Calculated properties

| crystal | symmetry | case | theory | remark | result | expt. |
|---|---|---|---|---|---|---|
| InSc<sub>5</sub>N<sub>6</sub> | C2/m, No. 12 | - | MACE-MPA-0+D3(BJ) (machine-learned potential) | - | shear modulus (Hill average) 150.8 GPa; Young's modulus (Hill average) 363.5 GPa; Poisson's ratio (Hill average) 0.205; longitudinal speed of sound in a polycrystal 8.887 km/s; transverse speed of sound in a polycrystal 5.411 km/s; elastic Debye temperature 791.1 K | - |
| BiSbTe<sub>3</sub> | P2/m, No. 10 | - | PBE+D3(BJ) | - | lattice constant a 7.502 Å; lattice constant b 4.320 Å; lattice constant c 10.46 Å; density 7.189 g/cm³; mean distance to the nearest neighbour 3.048 Å; β of the conventional cell 103.4 ° | - |
| HfMoSi | Pnma | (100) surface, 13.8 Å film | PBEsol | - | density of states within about 0.2 eV of the Fermi level 0.549 states/eV per atom | - |
| ordered Al<sub>0.5</sub>In<sub>1.5</sub>O<sub>3</sub> | R3, No. 146 | - | PBE | - | theoretical band gap 1.6 eV | - |
| α-GeSe | Pnma | sheet, 4 layers | PBE+rVV10L | - | ionization potential 4.5 eV | GeSe (orthorhombic (GeS-type, Pnma)): ionisation energy 5.47 eV (photoemission) |
| MoTaSe<sub>3</sub>Te | P3m1, No. 156 | Sb<sub>Se</sub> defect (site 2 of 3), x_Sb = 3.7% | PBE | doubtful: the cells may differ in a second way, such as a distortion that only some of them made, so their differences needn't come from the stated change | density of states within about 0.4 eV of the Fermi level 0.364 states/eV per atom | - |
| Al2PAs | R3m | - | PBE | - | electron effective mass 0.33 m_e | - |
| LaRhSi3 | I4mm | - | optB88-vdW | doubtful: it includes the strain energy of another functional's geometry | formation energy -0.7 eV/atom | - |
| TiZrNO | R3m, No. 160 | neutral Ti<sub>Zr</sub> defect, supercell of 28 atoms | r2SCAN | - | density of states within about 0.4 eV of the Fermi level 0.406 states/eV per atom | - |
| ordered FeSe<sub>0.5</sub>Te<sub>0.5</sub> | P-6m2, No. 187 | - | PW91 | - | magnetic moment 1.0 μB/atom | - |
| CaCN<sub>2</sub>(11-20) | R-3m, No. 166 | 5.6 Å thick film | PBE | - | ionization potential 4.1 eV | - |
| SnSb | P4/mmm | (100) surface, 15.5 Å film | PBE | - | mean distance to the nearest neighbour 3.013 Å; distance between the film's outermost nuclei 12.27 Å; shortest distance between two atoms 2.968 Å | - |
| SrGa2Al2 | Imm2 | neutral Sr-on-Al antisite (5-fold site), 25-atom cell, from the pure elements | PET-OMAD-S (machine-learned potential) | - | formation energy 2.0 eV | - |
| TaN | P-3m1 | neutral Ta vacancy, 36-atom cell | PBEsol | - | mean outward shift of the defect site's first shell of neighbours 0.050 Å; largest shift of a host atom 0.135 Å | - |
| Sn<sub>2</sub>CuAu | Pnnm, No. 58 | - | PBE+D3(BJ) | doubtful: it includes the strain energy of another functional's geometry | formation energy -0.1 eV/atom | - |
| Pt6CoNiGe4Si4 | Cm | - | r2SCAN | doubtful: it includes the strain energy of another functional's geometry | formation energy -0.5 eV/atom | - |
| ordered Sc<sub>0.5</sub>Al<sub>0.5</sub>N | Pmmn, No. 59 | - | PET-OMat-S (machine-learned potential) | - | volume 10 Å³/atom | - |
| Mg<sub>3</sub>CaO<sub>8</sub> | R-3, No. 148 | Sr<sub>Mg</sub> defect, 1 out of 12 | r2SCAN | doubtful: it includes the strain energy of another functional's geometry | substitution energy 0.3 eV | - |
| beta-HfNI | - | nanosheet, 1-layer slab | PBE | - | theoretical band gap 1.0 eV | - |
| WNbSe<sub>4</sub> | P-6m2, No. 187 | neutral V<sub>W</sub> defect, 24-atom simulation cell, with respect to the elemental phases | rev-vdW-DF2 | doubtful: it includes the strain energy of another functional's geometry | formation energy 4.4 eV | - |
| HfNiSi2 | Pmn21 | (100) surface, 7.7 Å film | PBEsol | - | work function 4.1 eV | - |
| LiAg2Ga | Fm-3m | (110) surface, 6.6 Å film | PBE | doubtful | density of states within about 0.2 eV of the Fermi level 0.385 states/eV per atom | - |
| HfTiS4 | P-3m1 | neutral Hf interstitial, 24-atom cell | PBE+D3(BJ) | doubtful | net spin moment of the cell 0.190 μB; largest spin moment on one atom 0.039 μB | - |
| Zr3SiO8 | Cmmm | Nb substituting for Zr (site 2 of 2), 1 in 6 | AM05 | - | net spin moment of the cell 1 μB; largest spin moment on one atom 0.387 μB | - |